Simulation summary

[DFT-PBEsol] cubic zinc hafnium oxide Zn6HfO8 (space group Fm-3m, no. 225) (remark: doubtful): ε_∞ (isotropic average) = 5.150, zero-frequency electronic refractive index (directional average) = 2.269
[DFT (LDA)] orthorhombic barium strontium oxide BaSr2O3 (space group Immm, no. 71): elastic-constant Debye temperature T_D = 387.9 K
[DFT-PBEsol] tetragonal Os-Ga-In compound OsGaIn (space group I4mm, no. 107): atomic volume = 16.2 Å³/atom
[DFT-PBEsol] hexagonal Ni-In compound Ni5In (space group P-62m, no. 189): net spin moment = 0.23 μB/atom
[PET-OMAD-S (machine-learned potential)] Pb3S2Br2 (space group C2/m): polycrystalline shear modulus in the Voigt-Reuss-Hill approximation = 6.53 GPa, VRH-averaged elastic modulus E = 17.30 GPa, ν_H = 0.324, polycrystalline longitudinal elastic wave velocity v_l = 1.993 km s⁻¹, transverse wave speed c_T in a polycrystalline solid = 1.018 km s⁻¹, elastic-constant Debye temperature T_D = 107.2 K
[rMS-RPBEl] EuGe2-type BaSi2, -0.8% uniaxial strain along [11-20]: atomic volume = 25.6 Å³/atom; vs experiment: unstrained BaSi2 (P-3m1): volume 25.20 Å³/atom (diffraction)
[OFR2] orthorhombic ordered InP0.8Sb0.2 (space group Imm2, no. 44): atomic volume = 27.1 Å³/atom
[DFT-PBEsol] orthorhombic Cu2HgPbS2Te2 (space group Fmm2, no. 42): lowest zone-center optical phonon frequency (negative if imaginary) = 39.88 1/cm
[DFT-PBEsol] LiNbO3-type MgTiO3, +2% uniaxial strain along [11-20], other dimensions held: static dielectric constant = 24.6; vs experiment: unstrained MgTiO3 (R-3): static permittivity 17 (ceramic, at 1 MHz)
[DFT (r2SCAN)] cubic Mg-Zr-Pd-Ag compound MgZrPdAg (space group F-43m, no. 216): mass per unit volume = 7.555 g cm⁻³, mean NN distance = 2.866 Å, a-axis lattice constant = 6.619 Å, average of the 8 shortest interatomic distances from the Pd site = 2.866 Å
[SOGGA] MgGeF6 (space group Fm-3m): ν_H = 0.277, polycrystalline longitudinal elastic wave velocity v_l = 6.673 km s⁻¹, transverse wave speed c_T in a polycrystalline solid = 3.704 km s⁻¹, elastic-constant Debye temperature T_D = 516.2 K
[PET-OMAD-S (machine-learned potential)] monoclinic ZrSiC2 (space group Cm, no. 8): lowest zone-center optical phonon frequency (negative if imaginary) = 109.8 1/cm
[AM05] rhombohedral CdIn4P4Se (space group R3m, no. 160): CBM effective mass = 0.04 m_0
[optB88-vdW] delafossite YCuO2 (space group R-3m, no. 166), -1% uniaxial strain along [11-20]: strain energy per atom = 0.780 meV/atom, axial stress under uniaxial loading (tensile positive) = -1.498 GPa
[hybrid DFT (HSE06)] trigonal Ta3V2CN4 (space group P3m1, no. 156): density of electronic states g(E) within roughly 0.2 eV on either side of the Fermi level = 0.227 states/eV per atom
[r2SCAN+SOC] tetragonal Ag-Cu compound Ag3Cu (space group I4/mmm, no. 139): atomic volume = 15.9 Å³/atom
[DFT (LDA)] monoclinic HfZrTiSe4S2 (space group Cm, no. 8) (remark: doubtful: it includes the strain energy of another functional's geometry): HfZrTiS6–HfZrTiSe6 mixing energy (Cm endmembers as reference) = -5.135 meV/atom
[DFT (r2SCAN)] MgCdSn2P2As2 (space group P1): atomic volume = 26.6 Å³/atom
[DFT-PBEsol] Sr2Rh2GeSi (space group P4mm): atomic volume = 23.5 Å³/atom
[r2SCAN+D3(BJ)] rhombohedral ordered In0.75Ga0.25Se (space group R3m, no. 160), +3% biaxial strain in the (0001) plane (remark: without LO-TO splitting): top zone-centre optical mode = 249 1/cm
[DSH] orthorhombic CsRbSbF5 (space group Amm2, no. 38), -0.8% biaxial strain in the (100) plane: computed band gap = 8.57 eV
[DFT (r2SCAN)] orthorhombic Ni-Al compound NiAl (space group Pmmn, no. 59): density of electronic states g(E) within roughly 0.2 eV on either side of the Fermi level = 0.562 states/eV per atom, average electron speed at the Fermi level = 4.951 10⁵ m/s
[PET-MAD-S 1.6 (machine-learned potential)] trigonal AlSiP (space group P3m1, no. 156): formation energy = -0.43 eV per atom
[DFT (r2SCAN)] cubic zirconium germanide ZrGe (space group F-43m, no. 216): relative energy E_rel (reference: Fm-3m structure) = 974.9 meV/atom
[DFT (r2SCAN)] orthorhombic Al2In2N2PAs (space group Pmm2, no. 25): largest Al–ligand distance in the first coordination shell = 1.980 Å
[rVV10] YNiNS (space group R-3m) (remark: without LO-TO splitting): top zone-centre optical mode = 557 1/cm
[DFT-PBEsol] monoclinic BaCu2SnS2Se2 (space group C2, no. 5): average of the 5 shortest interatomic distances from the Cu site = 2.473 Å
[DFT (r2SCAN)] CsKWO2F4 (space group Cm), +3% biaxial strain in the (001) plane (remark: doubtful: two programs disagree under PBEsol): atomic volume = 18.9 Å³/atom
[DFT-PBEsol] orthorhombic cesium palladium sulfide Cs2PdS2 (space group Immm, no. 71): lowest zone-center optical phonon frequency (negative if imaginary) = 46.68 1/cm, ε_∞ (isotropic average) = 6.166, zero-frequency electronic refractive index (directional average) = 2.483
[DFT-PBEsol] hexagonal Ag-Cu compound Ag2Cu (space group P6_3/mmc, no. 194): c-axis resistivity scaling figure of merit (ρ_0λ) = 8.452 10⁻¹⁶ Ω m²
[DFT-PBEsol] monoclinic Sr-Pt compound Sr4Pt (space group P2/m, no. 10), on the lattice of Ba4Pt: mean NN distance = 2.980 Å, average Sr-site bond length (first coordination sphere) = 2.997 Å
[DFT-PBEsol] rhombohedral Y3Se2SF3 (space group R32, no. 155): ε_∞ (isotropic average) = 6.500, zero-frequency electronic refractive index (directional average) = 2.550